We ran DFT (r2SCAN) on villiaumite (sodium fluoride) (remark: without LO-TO splitting) and found that its highest optical phonon frequency at Γ is 262 cm-1. When it is measured, the highest zone-centre phonon is 250.5 cm⁻¹.
We ran DFT (r2SCAN) on In₂BaO₄ in P2₁/m, monoclinic and found that its ωLO,max is 550 cm-1.
When TaRuZnO₆ in P4₂nm, tetragonal is calculated with DFT (r2SCAN) (remark: without LO-TO splitting), the highest optical phonon frequency at Γ is 847 cm-1.
When BeSiSb₂ in I4̄2d, tetragonal is calculated with DFT (r2SCAN), the no is 3.487 and the refractive index for light polarized along the c axis is 3.472.